First-principles data

Within DFT (PBEsol), orthorhombic F$_{6}$Na$_{2}$Th (Immm, No. 71) is found to have a mean atomic volume of 14.4 Å³ per atom.
Y$_{2}$SnGeO$_{7}$ (Cm) was studied in SG4, where its mean atomic volume equals 14.8 Å³ per atom.
Ba6NiCu (P-31c) was studied in DFT (PBEsol), where its mean atomic volume equals 45.9 Å³ per atom.
Sr$_{2}$BiSbO$_{2}$Te$_{3}$ (Cm) was studied in SevenNet-l3i5 (machine-learned potential), where its mean atomic volume equals 28.7 Å³ per atom.
Within r2SCAN meta-GGA, HgGeBi$_{2}$ (I$\bar{4}$2d) is found to have a mean atomic volume of 35.1 Å³ per atom.
Within rev-vdW-DF2, Sn$_{4}$TiSe$_{8}$Te$_{2}$ (P3m1) is found to have a mean atomic volume of 26.5 Å³ per atom.
ordered Sn$_{0.75}$Ge$_{0.25}$O$_{2}$ (Pmmm) was studied in rigid-ion Morse (force field), where its mean atomic volume equals 11.3 Å³ per atom.
NdAs2O4Cl (P4/mmm) was studied in DFT (PBEsol), where its mean atomic volume equals 14.0 Å³ per atom.
Mg$_{2}$SnSe$_{4}$ (Fd$\bar{3}$m) (under biaxial strain of -0.8% in the (001) plane) was studied in MS0, where its mean atomic volume equals 24.7 Å³ per atom.
Within SevenNet-0 (machine-learned potential), chalcopyrite CuGaSe2 (I-42d) (-1.6% biaxial strain in the (110) plane) is found to have a mean atomic volume of 22.3 Å³ per atom. In experiments on unstrained CuGaSe2 (I-42d), the volume is 21.76 Å³/atom (293 K, diffraction).
Within DFT-LDA, In$_{2}$Ge$_{2}$O$_{7}$ (C2/m) (at 9 GPa) is found to have a mean atomic volume of 11.9 Å³ per atom. Experimentally, In2Ge2O7 (C2/m) at ambient pressure has a volume of 12.73 Å³/atom (300 K, diffraction).
Within DFT (PBEsol), Cs$_{2}$NiTeO$_{6}$ (P$\bar{3}$m1) (at 8 GPa) is found to have a mean atomic volume of 15.3 Å³ per atom.
Li2HfF6 (P-31m) was studied in r2SCAN meta-GGA, where its mean atomic volume equals 10.9 Å³ per atom. When it is measured, the volume is 11.06 Å³/atom (293 K, diffraction).
Within DFT-LDA, NiAs-type ScTe (P6$_{3}$/mmc) (under biaxial strain of -1.5% in the (10$\bar{1}$0) plane) is found to have a mean atomic volume of 23.6 Å³ per atom.
Within SCAN+rVV10, KFeO$_{6}$Br (P312) (at 5 GPa) is found to have a mean atomic volume of 12.5 Å³ per atom.
Within rev-vdW-DF2, CuGaCl$_{4}$ (P$\bar{1}$) is found to have a mean atomic volume of 23.9 Å³ per atom. As measured, CuGaCl4 (P-42c) has a volume of 24.90 Å³/atom (288 K, diffraction).
Within r2SCAN meta-GGA, CuTi$_{2}$Sb$_{3}$ (P$\bar{4}$m2) is found to have a mean atomic volume of 19.8 Å³ per atom. As measured, it has a volume of 22.18 Å³/atom (diffraction).
Ba$_{2}$WO$_{5}$ (Pnma) (under biaxial strain of +1% in the (001) plane) was studied in r2SCAN meta-GGA, where its mean atomic volume equals 15.6 Å³ per atom.
Within rev-vdW-DF2, rock-salt TaC (Fm-3m) (-1.2% biaxial strain in the (111) plane) is found to have a mean atomic volume of 10.8 Å³ per atom. Experiment gives unstrained TaC (Fm-3m) a volume of 11.04 Å³/atom (diffraction).
CuAu-ordered InGaP2 (P-4m2) was studied in CHGNet 0.3.0 (machine-learned potential), where its mean atomic volume equals 23.0 Å³ per atom.
Within AM05, Li$_{5}$HCl$_{4}$ (I4/mmm) (+2% [110] uniaxial strain) is found to have a mean atomic volume of 16.1 Å³ per atom.
Rh$_{8}$Co (I4/mmm) (at 8 GPa) was studied in DFT (PBEsol), where its mean atomic volume equals 12.9 Å³ per atom.
CsH$_{3}$Zn$_{2}$S$_{2}$O$_{10}$ (C2/m) was studied in SevenNet-0 (machine-learned potential), where its mean atomic volume equals 13.6 Å³ per atom.
Within DFT (PBEsol), AlSiSb (P3m1) (under biaxial strain of -1.5% in the (11$\bar{2}$0) plane) is found to have a mean atomic volume of 25.6 Å³ per atom.